{"formula": "Pd2CuGa", "sg": "P4/mmm", "xc": "DFT-r2SCAN", "volumetric mass density [g/cc]": 10.45, "avg. NN distance rNN [Å]": 2.640, "lattice constant a [Å]": 3.983, "lattice parameter c [Å]": 3.466, "mean Pd-site bond distance (CN = 12) [Å]": 2.699}
{"formula": "CrB2", "sg": "R-3m", "case": "+2.4% biaxial strain in the (10-10) plane, other dimensions held", "xc": "optB88-vdW", "N(E) within ~0.2 eV of EF [states/eV per atom]": 0.450}
{"formula": "SrMnO3", "sg": "R-3c", "xc": "MS-B86bl", "remark": "not the ground state", "formation energy from the elements [eV per atom]": -2.23}
{"formula": "Ba2WO5", "sg": "Pnma", "case": "+0.75% shear strain between [001] and [100]", "xc": "DFT-HSE06", "avg. NN distance rNN [Å]": 2.087, "shortest Ba nearest-neighbour distance [Å]": 2.596, "distance from Ba to its farthest first-shell neighbor [Å]": 3.003}
{"formula": "Al4W2Mo3", "sg": "P-3m1", "xc": "WC", "N(E) within ~0.2 eV of EF [states/eV per atom]": 0.902}
{"formula": "Sc4Pt3In", "sg": "R-3m", "xc": "PET-OMat-S (machine-learned potential)", "B0 [GPa]": 112}
{"formula": "La2GaAl2Ge", "sg": "P-6m2", "xc": "HSEsol", "N(E) within ~0.2 eV of EF [states/eV per atom]": 0.350}
{"formula": "Li4CdN2", "sg": "C2/m", "xc": "PBE0-1/3", "calculated direct band gap [eV]": 3.711, "median ħω of optical transitions [eV]": 6.467}
{"formula": "AgBaCoH6", "sg": "F-43m", "xc": "r2SCAN-L", "formation energy from the elements [eV per atom]": -0.24}
{"formula": "Ag2CuIn2", "sg": "I4/mmm", "xc": "DFT-PBEsol", "remark": "without LO-TO splitting", "maximum zone-center phonon frequency (no LO-TO splitting) [cm^-1]": 172}
{"formula": "SnSbSe2", "sg": "P21/m", "xc": "TPSS", "remark": "doubtful: it includes the strain energy of another functional's geometry", "formation energy from the elements [eV per atom]": -0.29}
{"formula": "Al5BNP3As2", "sg": "Pm", "xc": "PET-OMAD-S (machine-learned potential)", "lowest zone-center optical phonon frequency (negative if imaginary) [cm^-1]": 68.71}
{"formula": "InGa3Al4N2Sb6", "sg": "Cm", "xc": "HSE12s", "calculated direct band gap [eV]": 0.231}
{"formula": "SrCu2PF8", "sg": "P-1", "xc": "DFT-PBEsol", "calculated E_gap [eV]": 0.00}
{"formula": "SiO2", "sg": "Cc", "measured": "SiO2 (P42/mnm): optical gap = 8.75 eV (single crystal, 290 K, optical absorption threshold)", "xc": "DD-PBE0", "calculated direct band gap [eV]": 10.33}
{"formula": "Ba2LaIrO6", "sg": "C2/m", "case": "+0.5% biaxial strain in the (001) plane", "xc": "DFT-HSE06", "maximum spin magnetic moment on a single atom [Bohr magnetons]": 1.294}
{"formula": "IrCoZnGa", "sg": "F-43m", "xc": "DFT (LDA)", "cell volume per atom [Å^3/atom]": 12.3}
{"formula": "Pb7S5Se2", "sg": "C2/m", "case": "+3% biaxial strain in the (001) plane, other dimensions held", "xc": "DFT-PBEsol", "calculated E_gap [eV]": 0.23}
{"formula": "CaSnN2", "sg": "P4/nmm", "xc": "DFT-HSE06", "volumetric mass density [g/cc]": 4.965, "avg. NN distance rNN [Å]": 2.114, "lattice constant a [Å]": 3.879, "lattice parameter c [Å]": 8.303, "mean Sn-site bond distance (CN = 5) [Å]": 2.116}
{"formula": "Cs2CdPbO4", "sg": "P1", "xc": "DFT-r2SCAN", "formation energy from the elements [eV per atom]": -1.26}
{"formula": "AgCoCu2Al6", "sg": "P3m1", "xc": "DFT (LDA)", "remark": "doubtful: it includes the strain energy of another functional's geometry", "formation energy from the elements [eV per atom]": -0.27}
{"formula": "Ga5AlP2As4", "sg": "Pmm2", "case": "+1.8% shear strain between [010] and [001]", "xc": "DFT-r2SCAN", "hole effective mass (harmonic mean over directions) [m_0]": 0.189, "E_strain [meV atom⁻¹]": 1.408, "shear stress τ [GPa]": 1.145}
{"formula": "bct Sn", "sg": "I4/mmm", "measured": "Sn (body-centred tetragonal, I41/amd): shear modulus = 19 GPa; Sn (β, I41/amd): Young's modulus = 50 GPa (298 K)", "xc": "DFT-r2SCAN", "N(E) within ~0.2 eV of EF [states/eV per atom]": 0.516, "Fermi-surface average of vF [10⁵ m/s]": 15.73, "Voigt–Reuss–Hill shear modulus [GPa]": 11.29, "VRH-averaged elastic modulus E [GPa]": 31.57, "C11 [GPa]": 60.72, "C12 [GPa]": 39.31}
{"formula": "MnRuZnGa", "sg": "F-43m", "case": "spins parallel", "xc": "DFT-PBEsol", "lattice constant a [Å]": 5.947, "volumetric mass density [g/cc]": 9.193, "avg. NN distance rNN [Å]": 2.575}
{"formula": "V2AlC", "sg": "R3m", "xc": "PET-OMat-S (machine-learned potential)", "cell volume per atom [Å^3/atom]": 12.0}
{"formula": "CdGeI4", "sg": "C2/m", "xc": "r2SCAN+rVV10", "lattice constant a [Å]": 15.64, "lattice parameter b [Å]": 4.245, "lattice parameter c [Å]": 7.331, "volumetric mass density [g/cc]": 5.338, "avg. NN distance rNN [Å]": 3.002, "conventional unit cell angle β [deg]": 117.7}
{"formula": "CoNi3", "sg": "P4/nmm", "xc": "PET-OMat-S (machine-learned potential)", "B0 [GPa]": 193}
{"formula": "SrSn2Te3", "sg": "P-3m1", "xc": "HSE12", "calculated E_gap [eV]": 1.19}
{"formula": "Cs2NpCl6", "sg": "Fm-3m", "xc": "PET-OMat-S+D3(BJ) (machine-learned potential)", "cell volume per atom [Å^3/atom]": 33.0}
{"formula": "Ir7Sn", "sg": "Fm-3m", "xc": "HSE03", "N(E) within ~0.2 eV of EF [states/eV per atom]": 0.562}
{"formula": "CaCuAuSn2", "sg": "P-1", "xc": "DFT-HSE06", "N(E) within ~0.4 eV of EF [states/eV per atom]": 0.324}
{"formula": "SrTa2O6", "sg": "P4/mmm", "case": "+2% biaxial strain in the (001) plane", "xc": "DFT-r2SCAN", "strong-absorption onset (α = 10 μm⁻¹) [eV]": 3.764, "reflectivity at 589 nm [%]": 15.32, "refractive index n (λ = 589 nm)": 2.286, "k (589 nm)": 0.000, "refractive index n (λ = 193 nm)": 1.733, "k (193 nm)": 1.817}